Computed values

## CoNi7 (space group Fm-3m, no. 225), on the lattice of CoIr7
PBEsol results
remark: without LO-TO splitting
highest phonon wavenumber at q = 0 (without LO–TO splitting): 126 cm-1

## Al4TiO8 (space group C2/m, no. 12)
rev-vdW-DF2 results
remark: doubtful
electron effective mass m*: 1.93 m_0

## NaTlS (space group P4/nmm), on the lattice of AgTlS
HSE06 results
theoretical E_g: 1.92 eV

## Pb3SSe2 (space group P-3m1)
r2SCAN results
volume: 28.5 Å3/atom

## GaAl2N3 (space group P-3m1, no. 164), at 8 GPa
HSE06 results
theoretical E_g: 4.57 eV
experimental value: GaAl2N3 (alloy, P63mc): band gap 4.87 eV (film, optical transmittance and reflectance)

## KSnS3 (space group P-1, no. 2)
r2SCAN+D3(BJ)-ATM results
theoretical E_g: 1.64 eV

## CdSn2As2 (space group R-3m)
LDA results
theoretical E_g: 0.00 eV

## half-Heusler MgPdSb (space group F-43m, no. 216)
r2SCAN+SOC results
DOS within ~0.2 eV of E_F: 0.391 states/eV per atom
mean Fermi speed: 8.305 10⁵ m/s

## TiCuIn (space group P63mc), on the lattice of HfCuIn
HSE06 results
frequency of the lowest Γ-point optical mode (negative values denote imaginary frequencies): 78.20 cm-1

## Ta3Ti3Ge2Si (space group P-62m, no. 189)
PBEsol results
C33: 263.0 GPa
C44: 116.4 GPa
Poisson's ratio from the Hill-averaged bulk and shear moduli: 0.285
polycrystalline longitudinal elastic wave velocity v_l: 5.543 km s⁻¹
S-wave velocity of the polycrystalline material: 3.038 km s⁻¹
elastic Debye temperature θ_D: 402.3 K

## ZnCdHg2SeTe3 (space group Pmm2, no. 25)
r2SCAN results
volume: 31.9 Å3/atom

## Sr2LuAsO6 (space group Fm-3m)
r2SCAN results
heat of formation: -2.86 eV per atom